HSE03 gives rubidium calcium hydride (space group Pm-3m, no. 221) (+0.8% biaxial strain in the (001) plane) a calculated VBM–CBM gap of 4.21 eV. vdW-DF-cx predicts that Co$_2$Ni$_3$ (space group I4/mmm, no. 139) has a calculated VBM–CBM gap of 0.00 eV. HSE06 predicts that WHfSSe2Te (space group P3m1) has a calculated VBM–CBM gap of 0.00 eV. GW (G0W0 from PBE) gives ordered Mg$_{0.5}$Zn$_{0.5}$O (space group I-42d, no. 122) a calculated VBM–CBM gap of 3.81 eV. Experiment gives Mg0.5Zn0.5O (alloy, P63mc) a band gap of 4.5 eV (film). HSE06 gives InSbSe2 (space group P4/mmm) a calculated VBM–CBM gap of 0.00 eV. PBEsol predicts that silver ferrite (space group P6$_3$/mmc, no. 194) (spins up-up-down-down) has a calculated VBM–CBM gap of 0.00 eV. When AgFeO2 (3-layer polytype, R-3m) is measured, the optical gap is 1.82 eV (powder, diffuse reflectance). HSE06 gives 2H-SiC (space group P63mc) (started as wurtzite) a calculated VBM–CBM gap of 3.18 eV. In the lab, it shows a band gap of 3.2 eV (2H). vdW-DF3-opt2 predicts that Sr$_4$CuAuSb$_2$ (space group P4/mmm, no. 123) has a calculated VBM–CBM gap of 0.26 eV.